Computed values

TaW4MoN6 in P-6m2, +1.5% biaxial strain in the (11-20) plane by r2SCAN => cell length a 2.903 Å, lattice constant c 17.55 Å, ρ<sub>calc</sub> 14.39 g/cm^3, mean nearest-neighbor separation 2.191 Å, shortest center-to-vertex distance in the Ta coordination polyhedron 2.227 Å, maximum first-shell Ta–neighbour separation r<sub>max</sub> 2.242 Å
NbWMoSe<sub>6</sub> in Cm, No. 8, -1% biaxial strain in the (010) plane by r2SCAN+D3(BJ) => cell length a 12.77 Å, b 3.374 Å, lattice constant c 9.966 Å, ρ<sub>calc</sub> 7.626 g/cm^3, mean nearest-neighbor separation 2.529 Å, shortest center-to-vertex distance in the Mo coordination polyhedron 2.529 Å
C<sub>8</sub>H<sub>8</sub>I<sub>4</sub> in P2<sub>1</sub>/c, No. 14, +3% uniaxial strain along [010] by r2SCAN+D3(BJ) => cell length a 6.803 Å, b 13.53 Å, lattice constant c 8.497 Å, ρ<sub>calc</sub> 3.273 g/cm^3, mean nearest-neighbor separation 1.345 Å, shortest center-to-vertex distance in the I coordination polyhedron 2.107 Å
C<sub>2</sub>H<sub>6</sub>Br<sub>5</sub>SeTa in Cmc2<sub>1</sub>, No. 36, -0.8% biaxial strain in the (100) plane by r2SCAN+D3(BJ) => cell length a 8.497 Å, b 12.18 Å, lattice constant c 11.36 Å, ρ<sub>calc</sub> 3.896 g/cm^3, mean nearest-neighbor separation 1.698 Å, shortest center-to-vertex distance in the H coordination polyhedron 1.085 Å
La<sub>2</sub>GaAl<sub>2</sub>Ge in P-6m2, No. 187 by r2SCAN => cell length a 4.316 Å, lattice constant c 8.951 Å, ρ<sub>calc</sub> 5.452 g/cm^3, mean nearest-neighbor separation 2.777 Å
ZrPdGe in Pnma, No. 62 by r2SCAN => cell length a 6.706 Å, b 3.964 Å, lattice constant c 7.735 Å, ρ<sub>calc</sub> 8.731 g/cm^3, mean nearest-neighbor separation 2.623 Å, closest interatomic contact involving palladium 2.544 Å; vs expt.: a = 6.677, b = 3.954, c = 7.702 Å (quoted from experiment, on the paper's own axes)
C<sub>10</sub>H<sub>6</sub>S<sub>2</sub> in P-1, No. 2, at 1 GPa by r2SCAN+D3(BJ) => cell length a 5.629 Å, b 7.299 Å, lattice constant c 9.353 Å, ρ<sub>calc</sub> 1.690 g/cm^3, mean nearest-neighbor separation 1.220 Å, shortest center-to-vertex distance in the H coordination polyhedron 1.076 Å
TiNbRu<sub>2</sub>Co<sub>2</sub> in Imm2, No. 44 by r2SCAN => cell length a 4.773 Å, b 4.979 Å, lattice constant c 6.922 Å, ρ<sub>calc</sub> 9.302 g/cm^3, mean nearest-neighbor separation 2.535 Å
BiSe2 in C2/m, +0.75% biaxial strain in the (001) plane by r2SCAN+D3(BJ) => cell length a 16.87 Å, b 4.193 Å, lattice constant c 12.08 Å, ρ<sub>calc</sub> 7.233 g/cm^3, mean nearest-neighbor separation 2.606 Å, shortest center-to-vertex distance in the Se coordination polyhedron 2.357 Å
AgNaIn<sub>2</sub>Te<sub>4</sub> in Fmm2, No. 42 by PBEsol => cell length a 9.024 Å, b 9.026 Å, lattice constant c 13.70 Å, ρ<sub>calc</sub> 5.184 g/cm^3, mean nearest-neighbor separation 2.797 Å
Mg<sub>2</sub>Fe<sub>2</sub>Ge<sub>2</sub>N in C2/m, No. 12, +1% biaxial strain in the (010) plane by r2SCAN => cell length a 10.51 Å, b 3.679 Å, lattice constant c 6.543 Å, ρ<sub>calc</sub> 5.331 g/cm^3, mean nearest-neighbor separation 2.077 Å, shortest center-to-vertex distance in the N coordination polyhedron 1.723 Å
WNi<sub>7</sub> in Fm-3m, No. 225, +2.4% uniaxial strain along [111] by PBEsol => cell length a 7.089 Å, ρ<sub>calc</sub> 11.10 g/cm^3, mean nearest-neighbor separation 2.482 Å, shortest center-to-vertex distance in the W coordination polyhedron 2.482 Å, maximum first-shell W–neighbour separation r<sub>max</sub> 2.531 Å, mean lateral strain ε<sub>lat</sub> -0.542 %